DFT results

With r²SCAN, we obtain for tetragonal CoNi4Pt5 [P4/mmm] a cell volume per atom of 13.2 Å3/atom.

With r²SCAN, we obtain for monoclinic BiLaO4 [C2/c] a cell volume per atom of 14.9 Å3/atom.

With rev-vdW-DF2, we obtain for TaS2 [Cmcm] a cell volume per atom of 19.1 Å3/atom. As measured, TaS2 (Fmm2) has a volume of 35.06 Å³/atom (diffraction).

With r²SCAN, we obtain for orthorhombic B2CaRh2 [Fddd] a cell volume per atom of 14.4 Å3/atom. As measured, it has a volume of 14.29 Å³/atom (diffraction).

Calculations on tetragonal Ga2LaSc2 [I4/mmm] with PET-OMAD-S (machine-learned potential) yield a cell volume per atom of 23.5 Å3/atom.

Calculations on tetragonal Sb4Sc5Te [I4/m] with GGA-PBEsol yield a cell volume per atom of 24.5 Å3/atom.

Calculations on MgRuO3 [P6322] with r²SCAN yield a cell volume per atom of 10.9 Å3/atom.

Calculations on tetragonal BGaP2Si4 [I-4] with DFT-LDA yield a cell volume per atom of 17.2 Å3/atom.

Calculations on trigonal Al2C3InN3Si3 [P31m] with MACE-MPA-0+D3(BJ) (machine-learned potential) yield a cell volume per atom of 11.0 Å3/atom.

Calculations on Sn6Te3SeS4 [P1] with GGA-PBEsol yield a cell volume per atom of 27.8 Å3/atom.

With GGA-PBEsol, we obtain for C15 Ir2Yb (remark: doubtful: two programs disagree under PBEsol) a cell volume per atom of 17.4 Å3/atom. Experiment gives it a volume of 17.42 Å³/atom (diffraction).

With EAM (force field), we obtain for tetragonal Fe4Pt5 [I4/mmm] a cell volume per atom of 13.0 Å3/atom.